Ga3Rh4La2 in Cmce | DFT (r2SCAN) | mean atomic volume: 18.2 Å^3/atom
Sc2BeSi3 in P6/mmm | DFT (r2SCAN) | mean atomic volume: 15.7 Å^3/atom
K2Pb2O3 in I213 | DFT (r2SCAN) | mean atomic volume: 21.6 Å^3/atom; vs measured: volume 21.31 Å³/atom (diffraction)
CoV2O10P2 in P2_1/c | r2SCAN+U | mean atomic volume: 11.4 Å^3/atom
In4GeSe4 in Pa-3 | r2SCAN+rVV10 | mean atomic volume: 27.6 Å^3/atom
Cd2Ba5Sb4O2 in C2/m | r2SCAN+rVV10 | mean atomic volume: 29.5 Å^3/atom; vs measured: volume 29.47 Å³/atom (200 K, diffraction)
TlHgCs in C2/m | DFT (r2SCAN) | mean atomic volume: 40.7 Å^3/atom
SnAs4S7 in P-3m1 | HSE06+D3 | mean atomic volume: 19.8 Å^3/atom